Task: estimate the DFT-r2SCAN result for the Be$_{Co}$ defect in delafossite PdCoO$_{2}$ [No. 166] (1 in 7).
Answer: density of states within about 0.4 eV of the Fermi level 0.229 states/eV per atom

Q: What does DFT-HSE06 give for the Va$_{Ti}^{0}$ defect (site 3 of 3) in Ti$_{5}$C$_{3}$P$_{2}$ [No. 166] (40-atom cell, from the pure elements) (remark: doubtful: it includes the strain energy of another functional's geometry)?
A: The defect formation energy is 6.55 eV.

Q: What does r2SCAN+D3(BJ) give for the N$_{i}^{0}$ defect in BaAgGa$_{6}$ [No. 123] (32-atom cell) (remark: doubtful: the average over energy may be far from the value at the Fermi level itself, and can even change the other way)?
A: The density of states within about 0.4 eV of the Fermi level is 0.257 states/eV per atom.

Task: estimate the r2SCAN+rVV10 result for the Va$_{P}^{0}$ defect in HfNiP [No. 62] (24-atom cell, from the pure elements).
Answer: defect formation energy 3.63 eV

Q: What does DFT-HSE06 give for Co2FeAl [Fm-3m]?
A: The density of states within about 0.4 eV of the Fermi level is 0.479 states/eV per atom, the spin polarisation near the Fermi level is -45.99 % and the largest spin moment on one atom is 3.173 μB.
In the lab, CoFe0.5Al0.5 (Pm-3m) shows an ordered moment of 2.68 μB (film, 10 nm, for Fe, 300 K, XMCD sum rules).

Q: What does DFT-r2SCAN give for a half-Heusler YbPtSb(110) slab (6.9 Å film)?
A: The mean distance to the nearest neighbour is 2.742 Å, the distance between the film's outermost nuclei is 4.833 Å and the shortest distance between two atoms is 2.684 Å.

Task: estimate the DFT-r2SCAN result for a Zr$_{6}$PdSe$_{2}$(10$\bar{1}$0) slab [No. 189] (6.4 Å film).
Answer: density of states within about 0.2 eV of the Fermi level 1.397 states/eV per atom

Task: estimate the HSE06+D3(BJ) result for a neutral W interstitial in Ta2W3S5Se5 [Cm] (30-atom cell).
Answer: density of states within about 0.4 eV of the Fermi level 0.143 states/eV per atom

Q: What does DFT-PBEsol give for the I$_{Te}$ defect (site 3 of 3) in Cd$_{4}$ZnSe$_{2}$Te$_{3}$ [No. 5] (1 in 9)?
A: The substitution energy is 0.62 eV.

Q: What does rev-vdW-DF2 give for the Ge$_{Ta}$ defect (site 2 of 2) in 6R-TaS$_{2}$ (1 in 8)?
A: The density of states within about 0.4 eV of the Fermi level is 0.425 states/eV per atom.

Task: estimate the DFT-PBEsol result for the Ni$_{Li}$ defect in beta-LiPb (6.25% Ni).
Answer: density of states within about 0.4 eV of the Fermi level 0.372 states/eV per atom

Task: estimate the MACE-MPA-0 (machine-learned potential) result for Ti$_{12}$ZnSn$_{3}$ [No. 229].
Answer: shear modulus (Hill average) 36.67 GPa, Young's modulus (Hill average) 98.90 GPa, highest zone-centre vibration of the computed cell 200.8 cm⁻¹, energy of mixing from Ti3Sn and Ti3Zn in the Pm-3m structure 4.062 meV/atom and Poisson's ratio (Hill average) 0.348

Task: estimate the DFT-PBEsol result for a MgFe$_{4}$Rh$_{5}$(110) slab [No. 123] (4.2 Å film).
Answer: density of states within about 0.2 eV of the Fermi level 0.865 states/eV per atom, spin polarisation near the Fermi level -16.73 % and largest spin moment on one atom 3.232 μB

Task: estimate the DFT-PBEsol result for the Se$_{Si}$ defect in Si$_{2}$CN$_{4}$ [No. 7] (1 in 8) (remark: doubtful: it relaxed to a cell whose proportions differ from the given one's by over 8%).
Answer: substitution energy 6.33 eV

Task: estimate the rev-vdW-DF2 result for a 2D form of Pb$_{2}$SBr$_{2}$ [No. 63] (2 layers).
Answer: electron affinity 3.60 eV

Q: What does DFT-HSE06 give for the Va$_{Au}^{0}$ defect in TiAu$_{4}$Zn$_{3}$ [No. 123] (32-atom cell)?
A: The density of states within about 0.4 eV of the Fermi level is 0.389 states/eV per atom.